With MACE-MPA-0 (machine-learned potential), we obtain for HfNb2VC4 (R3m) (+1% biaxial strain in the (0001) plane) a cell volume per atom of 11.2 A^3/atom.
Calculations on Ag3AuI4 (P3m1) (-1.5% (0001) biaxial strain) with GFN1-xTB (tight binding) (remark: doubtful: it relaxed to a cell whose proportions differ from the given one's by over 8%) yield a cell volume per atom of 32.8 A^3/atom.
In experiments on EuMg2Sb2 (P-3m1), the volume is 29.49 Å³/atom (diffraction). With GGA-PBE, we obtain for EuMg2Sb2 (P-3m1) a cell volume per atom of 29.6 A^3/atom.
Measurements on Ca (Fm-3m) find a volume of 43.63 Å³/atom (299 K, diffraction). Calculations on Ca (I4/mmm) with MEAM (force field) (remark: doubtful) yield a cell volume per atom of 43.0 A^3/atom.